MnP-type iridium monosilicide in Pnma; GGA-PBE; electronic DOS in a window of about ±0.2 eV centered on the Fermi energy: 0.386 states/eV per atom
MnFePtNi in P4mm, (110) plane strained biaxially by -1.6%; GGA-PBEsol; a-axis lattice constant: 2.688 Å; cell parameter along the c axis: 6.873 Å; ρ: 12.20 g/cm3; mean distance to the closest neighbouring atom: 2.485 Å; min. Ni–1NN distance: 2.434 Å; longest Ni bond length in the first coordination shell: 2.688 Å
La3Sn2N3O4 in Immm; GGA-PBE; hole effective mass mh* harmonically averaged over directions: 2.062 m0
K2Se in P63/mmc; GGA-PBEsol; volume per atom: 30.7 Å3/atom; vs measured: K2Se (Fm-3m): volume = 37.69 Å³/atom (diffraction)
Bi3Se4Br in C2/m, +1.6% uniaxial strain along [010]; GFN1-xTB (tight binding); ΔE vs. the undeformed cell: 1.233 meV atom⁻¹; uniaxial stress (+ tensile, − compressive): 0.969 GPa
Zr3WMo2N6 in P3m1; GGA-PBEsol; electronic DOS in a window of about ±0.4 eV centered on the Fermi energy: 0.444 states/eV per atom
SrCaHfRuO6 in F-43m; GGA-PBE; total magnetic moment per atom: 0.20 μ_B/atom
SiGe in P3m1, (0001) plane strained biaxially by +1%; GGA-PBEsol; ΔE vs. the undeformed cell: 2.597 meV atom⁻¹; average in-plane stress (tensile positive): 1.923 GPa